DFT results

* SiCO4 [Cmmm], at 2 GPa: rev-vdW-DF2 volume 7.4 Å³ per atom
* cubic lead titanium oxide [No. 221]: SevenNet-l3i5 (machine-learned potential) longitudinal speed of sound in a polycrystal 5.954 km/s, transverse speed of sound in a polycrystal 3.283 km/s, elastic Debye temperature 469.0 K [lab value: PbTiO3 (P4mm): Debye temperature = 337 K (polycrystal, calorimetric, specific heat)]
* Ti3CoSi4 [No. 6]: GGA-PBEsol volume 13.7 Å³ per atom
* Y2ScInN4 [No. 160], external pressure of 16 GPa: GGA-PBEsol change in volume -7.251 %
* Li2GeMoO6 [R-3]: optB88-vdW hole mass (harmonic mean over directions) 1.989 m_e
* wurtzite AlSb [P63mc], -2.4% biaxial strain in the (11-20) plane: GGA-PBE strain normal to the (11-20) plane 1.705 %
* Ga4AsN3 [No. 8]: PET-MAD-S 1.6 (machine-learned potential) volume 13.8 Å³ per atom
* V9CoB6 [I4/m]: GGA-PBE largest spin moment on one atom 0.790 μB
* Ta3Nb5N8 [No. 6], external pressure of 16 GPa: GGA-PBEsol lattice constant a 5.041 Å, lattice constant b 5.452 Å, lattice constant c 5.829 Å, density 11.60 g/cm³, mean distance to the nearest neighbour 2.156 Å, shortest distance from N to its first shell of neighbours 2.150 Å
* ZnCu2SnO4 [No. 99], external pressure of 4.5 GPa: rev-vdW-DF2 change in volume -11.20 %
* Sr2TiHfO6 [No. 123]: MACE-MPA-0 (machine-learned potential) volume 13.3 Å³ per atom
* K4PbP2 [No. 166]: r²SCAN+SOC volume 37.6 Å³ per atom
* TiTaNbN3 [No. 156]: PET-OMat-S (machine-learned potential) lowest optical phonon at the zone centre (negative if imaginary) 95.26 cm⁻¹
* SnCSi2O8 [No. 44], external pressure of 5 GPa: GGA-PBEsol volume 8.7 Å³ per atom
* TiSi5N8 [Pm]: GGA-PBEsol formation energy -1.24 eV per atom
* vacancy-ordered double perovskite rubidium hexachlorotellurate, -3.6% isotropic strain within the (001) plane: GGA-PBEsol calculated band gap 2.45 eV [lab value: unstrained Rb2TeCl6 (Fm-3m): optical gap = 2.38 eV (300 K, diffuse reflectance)]